First-principles data

## CaCO3 (Pnma), -0.8% biaxial strain in the (001) plane
r2SCAN results
lattice constant a: 6.549 Å
lattice constant b: 8.449 Å
lattice constant c: 4.499 Å
density: 2.671 g/cm³
mean distance to the nearest neighbour: 1.503 Å
shortest distance from C to its first shell of neighbours: 1.284 Å
experimental value: CaCO3 (Pnma): a = 5.748, b = 4.965, c = 7.964 Å (diffraction, on the paper's own axes); unstrained CaCO3 (aragonite, Pnma): density 2.95 g/cm³

## CoMgCr$_{4}$O$_{8}$ (F$\bar{4}$3m)
PBEsol results
remark: not the ground state
lattice constant a: 8.311 Å
density: 4.851 g/cm³
mean distance to the nearest neighbour: 1.968 Å